HSE06+D3 predicts that Bi$_{2}$Ge$_{2}$Te$_{5}$ (space group No. 164) has a ΔE$_{f}$ of -0.17 eV atom⁻¹. In the lab, it shows a formation enthalpy of -210 kJ/mol, or -0.2418 eV/atom (powder, 298 K, EMF of concentration cells).
r2SCAN+rVV10 gives ordered Mg$_{0.25}$Cd$_{0.75}$Te (space group No. 215) a ΔE$_{f}$ of -0.65 eV atom⁻¹.
r²SCAN predicts that GeNiPr (space group No. 109) has a ΔE$_{f}$ of -0.75 eV atom⁻¹.
HSE gives spinel Y2MgS4 (space group Fd-3m) a ΔE$_{f}$ of -2.12 eV atom⁻¹.
r²SCAN gives Ca$_{2}$CoN$_{2}$Ni (space group No. 47) a ΔE$_{f}$ of -0.74 eV atom⁻¹.
r²SCAN gives AlBa$_{2}$Si (space group No. 38) a ΔE$_{f}$ of -0.39 eV atom⁻¹.
r2SCAN+rVV10 predicts that CoB (space group Cmcm) (no spin) has a ΔE$_{f}$ of -0.28 eV atom⁻¹.
r²SCAN gives I$_{7}$W$_{3}$ (space group No. 14) a ΔE$_{f}$ of -0.24 eV atom⁻¹.
r²SCAN gives NiSc$_{2}$Si$_{3}$ (space group No. 191) a ΔE$_{f}$ of -0.77 eV atom⁻¹.
r2SCAN+rVV10 gives AgCdInSe$_{3}$ (space group No. 9) a ΔE$_{f}$ of -0.56 eV atom⁻¹.
r²SCAN predicts that MgNNa (space group No. 129) has a ΔE$_{f}$ of -0.45 eV atom⁻¹.
r²SCAN predicts that AlIrTh (space group No. 189) has a ΔE$_{f}$ of -1.02 eV atom⁻¹.
r²SCAN predicts that rutile NbO$_{2}$ (space group No. 136) has a ΔE$_{f}$ of -2.74 eV atom⁻¹. Experimentally, it has a formation enthalpy of -797 kJ/mol (rutile type).
r2SCAN+rVV10 predicts that Br$_{3}$GdI$_{3}$Na$_{3}$ (space group No. 146) has a ΔE$_{f}$ of -1.70 eV atom⁻¹.
r²SCAN predicts that GeIrLaO (space group No. 129) has a ΔE$_{f}$ of -2.00 eV atom⁻¹.
HSE gives tetragonal zircon BiVO4 (space group I41/amd) a ΔE$_{f}$ of -1.97 eV atom⁻¹.